Computed values

## AgBO2 [I-42d]
GW (G0W0 from r²SCAN) results
calculated minimum direct energy gap: 3.410 eV

## CdZn2Te3 [No. 36], (100) slab, 6.6 Å film
HSE06 hybrid DFT results
calculated minimum direct energy gap: 3.012 eV

## AuSbTe [C2/c], (110) surface, 12.6 Å film
HSE12 results
calculated minimum direct energy gap: 0.883 eV

## Tl2HgSnTe4 [I-42m]
HSE06 hybrid DFT results
calculated minimum direct energy gap: 1.036 eV

## Ba2AgAuAs2 [No. 187], (11-20) slab, 6.8 Å film
HSE06 hybrid DFT results
calculated minimum direct energy gap: 0.484 eV

## PtSe [No. 84]
GW (G0W0 from r²SCAN) results
calculated minimum direct energy gap: 0.779 eV

## MgCd2SSe2 [No. 156], (11-20) slab, 9.7 Å film
HSE06 hybrid DFT results
calculated minimum direct energy gap: 0.819 eV

## CaZnO2 [P3121], (10-10) surface, 15.7 Å film
HSE06 hybrid DFT results
calculated minimum direct energy gap: 3.727 eV

## Sn2PtS4Se2 [No. 8]
HSE06+D3 results
calculated minimum direct energy gap: 2.202 eV

## Cu2O [No. 63]
vdW-DF3-opt2 results
calculated minimum direct energy gap: 1.053 eV
measured: Cu2O (cuprite, Pn-3m): band gap 2.1 eV

## SnPtO4 [No. 109], (110) slab, 9.3 Å film
DFT-LDA results
calculated minimum direct energy gap: 0.224 eV

## WSSe [No. 58], nanosheet, 2 layers
GLLB-SC results
calculated minimum direct energy gap: 2.168 eV
measured: WSSe (alloy, P63/mmc): optical gap 1.77 eV (1 layer, micro-photoluminescence peak)

## MgCdZnS3 [No. 44], (010) slab, 7.9 Å film
HSE06 hybrid DFT results
calculated minimum direct energy gap: 3.290 eV

## scheelite-type CsTcO4, (001) slab, 13.9 Å film
HSE12s results
calculated minimum direct energy gap: 5.395 eV

## IrBiO4, (001)-cut slab, about 7 Å thick (on the ordered crystal's own axes), with As for the outermost Bi
HSE06 hybrid DFT results
calculated minimum direct energy gap: 0.357 eV

## Hf3PtSe8 [No. 12], nanosheet, 2 layers
rVV10 results
calculated minimum direct energy gap: 0.645 eV